Simulation summary

| Formula | Symmetry | Functional | Average volume per atom [Å3/atom] | observed |
|---|---|---|---|---|
| Rb2CoF4 | No. 139 | r²SCAN+U | 16.8 | - |
| SrAu2ThO4 | P2/m | HSE06 | 19.1 | - |
| LiMgPdP | No. 216 | r2SCAN | 14.7 | - |
| CaMoO3 | No. 14 | r²SCAN+U | 12.0 | CaMoO3 (Pnma): volume = 11.84 Å³/atom (diffraction) |
| TiMn2 | No. 166 | r2SCAN | 13.8 | TiMn2 (P63/mmc): volume = 13.38 Å³/atom (diffraction) |
| V3Mn3B2C | No. 189 | PBE | 9.4 | - |
| NaMnGe2O6 | C2/c | r²SCAN+U | 11.6 | - |
| Al2Hf5S12 | No. 164 | r²SCAN+rVV10 | 22.3 | - |